DFT results

tetragonal BaAg$_2$Ge$_2$ in I4/mmm, #139 by phonons alone in PBEsol, at 300 K => electron MFP at 300 K 10.1 nm
rhombohedral KInS$_2$ in R-3m, #166 by HSE06 => net magnetic moment μ 0.00 μB/atom
tetragonal YPd$_2$Be$_2$ in I4/mmm, #139 by r2SCAN => formation energy per atom -0.59 eV atom⁻¹
Ba2CaLaSb3 in Cc by r2SCAN+rVV10 => r2SCAN BTE mean free path Λ$_{50}$ at 50% thermal conductivity accumulation at 300 K 16.8 nm, isotope-pure κ$_{ph}$ at T = 300 K, averaged over directions (BTE, r2SCAN) 1.13 W m⁻¹ K⁻¹, four-phonon scattering fraction for heat-carrying modes at 300 K from the Boltzmann transport equation with r2SCAN 7 %, r2SCAN-BTE phonon thermal conductivity at 300 K, maximised over all directions 1.22 W m⁻¹ K⁻¹
LuSBr in Pmmn by r2SCAN+D4 => mass density 5.63 g/cc, formation energy with respect to competing phases -15 meV per atom [experiment: density 5.67 g/cm³ (FeOCl type, X-ray density)]
orthorhombic ordered Rb$_{0.25}$Na$_{0.75}$MgF$_3$ in Pmc2$_1$, #26 by r2SCAN => volume per atom 11.9 A^3/atom
hexagonal Ra$_2$SrI$_6$ in P-62m, #189 by r2SCAN+rVV10 (remark: without LO-TO splitting) => highest optical phonon frequency at Γ 114 cm-1
cubic LiAuTe in F-43m, #216, element: Te by PBEsol, harmonic => softest optical mode frequency at q = 0 in GGA-PBEsol (negative if unstable) 98 cm-1, ω$_{max}$(Γ) (PBEsol, no NAC) 238 cm-1, min ω$_{ph}$(q) over cell-doubling q (PBEsol, < 0 if imaginary) 31 cm-1, PBEsol frequency of the most unstable phonon mode (negative, or 0 if no mode is unstable) 0 cm-1, PBEsol highest phonon frequency ω$_{max}$ 288 cm-1, mean vibrational frequency calculated with the PBEsol functional 141 cm-1
trigonal Nb$_6$C$_3$P$_2$Cl$_2$ in P-3m1, #164 by r2SCAN+rVV10 => mass density 6.27 g/cc, formation energy with respect to competing phases 16 meV per atom, E$_{coh}$ per atom 6.68 eV atom⁻¹, density of states at the Fermi level 0.39 per eV per atom
tetragonal KNbO$_2$F in P4/mmm, #123 by r2SCAN+rVV10 => calculated band-gap energy 0.00 eV
orthorhombic USc$_2$C$_3$ in Immm, #71 by r2SCAN => lowest Drude plasma frequency in any crystal direction 0.48 eV, largest principal plasma frequency 0.89 eV, rms electron velocity at the Fermi level 1.73 10⁵ m/s, ρ$_{0λ}$ 197.8 10⁻¹⁶ Ω m², minimum ρλ over the transport axes 114.4 10⁻¹⁶ Ω m², ρλ along the worst axis 447.4 10⁻¹⁶ Ω m²
Pd2Cu2Zn3Sn in R-3m, wavelength: 800, thickness: 10 by PBEsol, for the best-conducting or the mean polarisation => lowest plasmon energy for the most conductive or the average polarisation 12.79 eV
tetragonal BaMoCoAs$_2$ in I-4m2, #119 by r2SCAN => mass density 6.86 g/cc, formation energy with respect to competing phases 67 meV per atom, E$_{coh}$ per atom 4.23 eV atom⁻¹, density of states at the Fermi level 0.52 per eV per atom
AgC2O2 in C2/m by HSE06, on the structure from r2SCAN, of the electrons alone, at long wavelengths => Δn (HSE06) 0.442, n (HSE06) 1.958
rhombohedral NaBO$_2$ in R-3c, #167 by r2SCAN => mass density 2.54 g/cc, E$_{coh}$ per atom 5.67 eV atom⁻¹ [experiment: density 2.46 g/cm³ (298 K)]
hexagonal LiSrP in P6$_3$/mmc, #194 by r2SCAN+rVV10 => min. optical phonon freq. (Γ point) 95 cm-1, maximum zone-center phonon frequency with LO-TO splitting 451 cm-1, average frequency of the IR-active modes 149 cm-1
rhombohedral BaInPF in R-3m, #166 by r2SCAN => Debye velocity v$_D$ 2.74 km s⁻¹, maximum sound velocity over all directions 4.66 km s⁻¹, speed of the slowest acoustic mode in its slowest direction 2.10 km s⁻¹, characteristic acoustic impedance of the polycrystalline material 21.9 MRayl, amorphous limit of the lattice thermal conductivity at 300 K from the Cahill model 0.57 W m⁻¹ K⁻¹
monoclinic Pb$_4$Er$_4$HgTe$_{11}$ in C2/m, #12 by PBEsol => volume per atom 32.0 A^3/atom
MgIn2Se4 in R-3m by HSE06 => calculated minimum direct band gap 1.37 eV, mass density 4.68 g/cc, formation energy with respect to competing phases -17 meV per atom
monoclinic NaLi$_2$Cu$_3$N$_2$ in C2, #5 by r2SCAN => calculated band-gap energy 0.58 eV
monoclinic BaSr$_4$CaO$_6$ in C2/m, #12 by a calculation of effective masses (r2SCAN on HSE06's structure, without spin-orbit coupling) => r²SCAN mean hole effective mass m$_h$* 2.03 m₀, electron DOS mass 0.77 m₀, minimum directional electron effective mass 0.43 m₀, m*$_e$ along the heaviest axis 0.86 m₀, interband spacing to the next-higher band at the electron band edge 1.73 eV, hole DOS mass 3.93 m₀
Re4Tc in Cmcm by time-dependent LDA => main peak position of the TDDFT energy-loss function 28.4 eV
La2O(IO3)(IO4) in Pc by r2SCAN+rVV10 => total (electronic + ionic) dielectric constant 28.8
cubic Ra$_2$BiAcO$_6$ in Fm-3m, #225 by r2SCAN+rVV10 => formation energy per atom -2.56 eV atom⁻¹
hexagonal CaRhHgH in P-6m2, #187 by phonons alone in PBEsol, at 300 K => electron MFP at 300 K 12.3 nm
rhombohedral AgSbTe$_2$ by r2SCAN+rVV10 => mass density 7.22 g/cc, E$_{coh}$ per atom 2.82 eV atom⁻¹, density of states at the Fermi level 0.246 per eV per atom [experiment: AgSbTe2 (Fm-3m): density 7.12 g/cm³ (X-ray density)]
alpha-HgS by HSE06+D3 => volume per atom 23.0 A^3/atom [experiment: volume 23.55 Å³/atom (diffraction)]
LiInGe2Se4 in C2/m by r2SCAN+rVV10 => total (electronic + ionic) dielectric constant 134.9
orthorhombic BaTa$_2$S$_4$ in P222$_1$, #17 by r2SCAN+rVV10 => calculated band-gap energy 0.61 eV
Ba2MgMoN4 in I-4 by r2SCAN with independent particles and HSE06's gap, where absorption reaches 1 per μm (remark: by direct transitions alone, 0.12 eV above the indirect gap) => photon energy at α = 1 × 10⁴ cm⁻¹ 2.98 eV
monoclinic NaAs$_4$O$_6$Br in C2/m, #12 by HSE06 => calculated minimum direct band gap 4.52 eV
hexagonal TaSeS in P6$_3$mc, #186, wavelength: 633, thickness: 200 by PBEsol => second-largest principal plasma energy ħω_p as a fraction of the largest 1, R(633 nm) 30 %, Q$_{LSP}$ (−ε′/ε″) at 633 nm 0.00, color coordinate L* 55, a* (+ red, − green) 11, color coordinate b* -9